Calculated properties

Calculations on beta-Sn3N4 [P63/m] with LAK yield a CBM effective mass of 0.14 mₑ.
With PBEsol, we obtain for Al$_{3}$AsSb$_{2}$ [P3m1, trigonal] a softest optical mode frequency at q = 0 (negative if unstable) of 44.77 cm-1.
Calculations on ZIS (ZnIn$_{2}$S$_{4}$) [I4$_{1}$/amd, tetragonal] (on the lattice of ZnMn2S4) with PBEsol yield a ⟨d$_{NN}$⟩ of 2.185 angstrom and a mean distance between the indium site and the 6 closest atoms of 2.402 angstrom.
With PET-OMat-S (machine-learned potential), we obtain for titanium orthosilicate (TiSiO$_{4}$) [Cmmm, orthorhombic] (-2.25% biaxial strain in the (010) plane) (remark: without LO-TO splitting) a maximum zone-center phonon frequency (no LO-TO splitting) of 875 cm-1.
With LAK, we obtain for Sb4AlGaN6 [Cm] a direction-averaged hole mass m$_{h}$ (harmonic mean) of 1.778 mₑ.
With PET-OMAD-S (machine-learned potential), we obtain for GaAlO$_{3}$ [R$\bar{3}$, rhombohedral] (at 12 GPa) a cell volume per atom of 8.7 A^3/atom.
With SevenNet-0 (machine-learned potential), we obtain for WZn3 [Pm-3m] a cell volume per atom of 14.5 A^3/atom.
With PBEsol, we obtain for ordered PdSi$_{0.25}$Ge$_{0.75}$ [P2$_{1}$/m, monoclinic] (at 3 GPa) a cell volume per atom of 15.2 A^3/atom.
With RPBE, we obtain for a freestanding sheet of PbSTe a density of states within about 0.2 eV of the Fermi energy of 1.034 states/eV per atom.
With PET-OMat-S (machine-learned potential), we obtain for tungsten (W) (-1% biaxial strain in the (001) plane) a cell volume per atom of 16.0 A^3/atom. In experiments on unstrained W (Im-3m), the volume is 15.85 Å³/atom (298 K, diffraction).
Calculations on Sr$_{2}$MgOsO$_{6}$ [Fm$\bar{3}$m, cubic] (+2.25% shear strain between [110] and [001]) with PET-OMat-S (machine-learned potential) yield a strain-induced change in total energy of 1.399 meV/atom and a shear stress of 1.579 GPa.
Calculations on Cu$_{2}$BiSbS$_{4}$ [P2$_{1}$/m, monoclinic] (-2.4% uniaxial strain along [010]) with PET-OMat-S+D3(BJ) (machine-learned potential) yield a strain-induced change in total energy of 2.448 meV/atom and a uniaxial stress (tension positive) of -1.615 GPa.